DFT results

* HfI2O in No. 160, at 1 GPa: PBE0 calculated Eg 2.5 eV
* B3Cr in No. 166: SCAN+rVV10 calculated Eg 0.0 eV
* AgGa2Pd in No. 123, on the lattice of PdCuGa2: mBEEF calculated Eg 0.0 eV
* LaPbZn in No. 186: rMS-RPBEl calculated Eg 0.0 eV
* Al4As4GaSb in No. 44, -0.75% biaxial strain in the (001) plane: LC-ωPBE (remark: doubtful: the k-mesh, or the interpolation on it, may be too coarse) calculated Eg 7.3 eV
* AuCoO2 in No. 194, -2.25% uniaxial strain along [0001]: HISS+SOC calculated Eg 1.7 eV
* C2Mg in No. 136, +1.6% biaxial strain in the (001) plane: HSE06 calculated Eg 3.8 eV
* S2Se2Te2Ti2W in No. 156: r2SCAN+rVV10 calculated Eg 0.0 eV
* CuF6Rb in No. 148: r2SCAN0 calculated Eg 3.7 eV
* H3CdSCl3 in Pm: B1WC calculated Eg 2.8 eV
* rhombohedral LaNiO3, +2.4% uniaxial strain along [1-100], other dimensions held: PBEsol+DMFT calculated Eg 0.0 eV; vs experiment: unstrained LaNiO3 (R-3c): band gap = 0 eV (a metal, no gap)
* AlAu7 in No. 225: mBEEF calculated Eg 0.0 eV
* Co3Mn in No. 187, on the lattice of WCo3: HSE12s calculated Eg 0.0 eV
* CSi in No. 164: r2SCAN-L (remark: doubtful) calculated Eg 1.5 eV; vs experiment: CSi (6H): band gap = 3.0 eV (approximate value)
* CaNiO2 in No. 123, at 12 GPa: HSE06 (remark: doubtful) calculated Eg 1.5 eV
* Zr2Cu3AgSn4 in C222: HSE06 calculated Eg 0.0 eV
* Cu3NiV12 in No. 139: HSE06 calculated Eg 0.0 eV
* SeSn2Te in No. 31, +2.4% uniaxial strain along [100], other dimensions held: GW (G₀W₀@HSE06) calculated Eg 1.1 eV
* HfZr2PtSe8 in Pm: GW (G₀W₀@PBEsol) calculated Eg 1.0 eV
* HgPb3SSe3 in No. 6, on the lattice of Cd3HgSSe3: HSE06 calculated Eg 0.8 eV
* Hg2P4SiSn in No. 39: CAM-B3LYP calculated Eg 3.2 eV
* C4H16Cl4FeN2 in No. 14, at 0.5 GPa: HSE06+D3(BJ) calculated Eg 3.7 eV
* As4Ca5Ga2 in No. 64: HSE06 (remark: doubtful) calculated Eg 0.2 eV
* NaCuH2S2 in Pm: SCAN calculated Eg 1.9 eV